DFT (r2SCAN) run on Ti (space group Im-3m), at 10 GPa finished: average DOS within approximately ±0.2 eV of the Fermi level = 1.962 states/eV per atom, Fermi-surface average of vF = 3.329 10⁵ m/s
DFT (PBEsol) run on FeCoPtNi (space group P2/m) finished: average DOS within approximately ±0.2 eV of the Fermi level = 0.876 states/eV per atom, Fermi-surface average of vF = 3.182 10⁵ m/s, spin polarisation in the vicinity of the Fermi level = -55.71 %, largest local spin magnetic moment μ_spin = 2.837 Bohr magnetons
MACE-MPA-0+D3(BJ) (machine-learned potential) run on Na₂ZnSnO₄ (space group C222₁) finished: G_VRH = 14.22 GPa, polycrystalline Young's modulus (Hill) = 39.19 GPa
DFT (r2SCAN) run on Sc₃InN₄ (space group Cmmm) finished: atomic volume = 12 Å3/atom
DFT (PBE) run on AlScInN₃ (space group Imm2) finished: harmonic mean of the directional hole effective masses = 0.521 m_0
MACE-MPA-0 (machine-learned potential) run on NiCoIn (space group P63/mmc), at 8 GPa finished: atomic volume = 13 Å3/atom
AM05 run on β-cadmium indium selenide (space group I4̄) finished: atomic volume = 29 Å3/atom
PBE+D3(BJ) run on SnGe2Si3N8 (space group Pm), -2% uniaxial strain along [001] finished: E_strain = 3.284 meV atom⁻¹, stress along the uniaxial loading direction (positive for tension) = -4.287 GPa
DFT (PBE) run on calcium disilicide (space group P4₁32) (remark: without LO-TO splitting) finished: highest Γ-point phonon frequency = 442 cm^-1; vs measured: CaSi2 (layered Zintl phase, R-3m): highest zone-centre phonon 415 cm⁻¹ (powder, Raman spectroscopy)
SevenNet-l3i5 (machine-learned potential) run on HfMoN₂ (space group C2/m) finished: minimum optical phonon frequency ω_min at the Γ point (imaginary modes negative) = -209.6 cm^-1
DFT (PBEsol) run on MgCdInGa₃O₈ (space group R3m) finished: average electron effective mass = 0.22 m_0
WC run on Bi₂MnAlO₆ (space group R3) finished: average DOS within approximately ±0.2 eV of the Fermi level = 0.296 states/eV per atom, spin polarisation in the vicinity of the Fermi level = 100 %, largest local spin magnetic moment μ_spin = 3.203 Bohr magnetons